First-principles data

Within vdW-DF, the Hg<sub>In</sub> defect in Ga<sub>3</sub>InSe<sub>3</sub>S (No. 156) (1 in 4) (remark: doubtful: it includes the strain energy of another functional's geometry) is found to have a substitution energy of 1.22 eV.

Ge<sub>7</sub>Si (No. 146) was studied in DFT-PBEsol, where its unit-cell edge length a equals 9.744 Å and its c equals 6.000 Å.

The H<sub>O</sub> defect (next to 3 Mg and 1 Zn) in Zn<sub>2</sub>MgO<sub>3</sub> (No. 156) (1 in 12) was studied in LDA+U, where its calculated largest energy gap near the Fermi level equals 2.064 eV and its calculated HOMO-LUMO gap equals 0.000 eV. In experiments on Zn2MgO3 (alloy, P63mc), the band gap is 3.99 eV (film, optical transmission).

Within HSE06@PBE, CsSbF<sub>6</sub> (No. 148) is found to have a calculated electronic band gap of 7.84 eV.

Within optB86b-vdW, the (001) face of W<sub>2</sub>Ta (No. 69) (20.4 Å film) is found to have an E<sub>vac</sub> − E<sub>F</sub> of 5.02 eV.

Within DFT-PBEsol, BiNbAg<sub>4</sub>Na<sub>2</sub>Te<sub>8</sub> (No. 38) is found to have a mass density of 5.533 g/cm^3, an average nearest-neighbor distance ⟨d<sub>NN</sub>⟩ of 2.736 Å, a unit-cell edge length a of 9.582 Å, a lattice constant b of 9.604 Å, a c of 11.74 Å and an average distance from Nb to its 4 nearest neighbors of 2.608 Å.

Within DFT-PBEsol, Cd<sub>3</sub>ZnMgO<sub>5</sub> (No. 8) is found to have a ΔH<sub>mix</sub> relative to MgZn<sub>4</sub>O<sub>5</sub> (Cm) and MgCd<sub>4</sub>O<sub>5</sub> (Cm) of 7.927 meV/atom.

A sheet of PbBi2Se4 (R-3m) (2 layers) was studied in rev-vdW-DF2, where its average electron effective mass equals 0.11 m_e.

Within PBE+D3(BJ), Sn<sub>3</sub>S<sub>2</sub>Se<sub>4</sub> (No. 12) is found to have an average electron effective mass of 0.30 m_e.

Within DFT-PBE, the (101) surface of LaRu2P2 (I4/mmm) (3.8 Å film) (remark: doubtful: it includes the strain energy of another functional's geometry) is found to have a surface energy of 1.55 J/m^2.

ZnHgIn4S8 (F-43m) was studied in DFT-PBE, where its heat of formation equals -0.52 eV/atom.

Mg<sub>2</sub>PBr (No. 187) was studied in DFT-PBEsol (remark: doubtful), where its static k value equals 12.1.

The (10-10) face of TiZr (No. 164) (7.9 Å film) was studied in optB86b-vdW, where its density of states N(E) averaged over approximately E<sub>F</sub> ± 0.2 eV equals 1.483 states/eV per atom.

The (111) surface of Cs2HfCl6 (Fm-3m) (17.8 Å film) was studied in HSE06@PBE, where its ionization energy equals 7.79 eV.

Within PBE+D3(BJ), a neutral P vacancy in Al2PAs (R3m) (28-atom cell) is found to have a net spin magnetic moment per cell of 1 μ_B and a largest local magnetic moment (spin contribution) of 0.057 μ_B.

Within PBE+D3(BJ), the As<sub>Se</sub> defect in Ga<sub>4</sub>SeS<sub>3</sub> (No. 156) (under -2.4% of biaxial strain in the (0001) plane, 1 in 4) (remark: doubtful: the moment doesn't fit the electron count, so bands are partly filled on this k-mesh) is found to have a net spin magnetic moment per cell of 0.556 μ_B and a largest local magnetic moment (spin contribution) of 0.145 μ_B.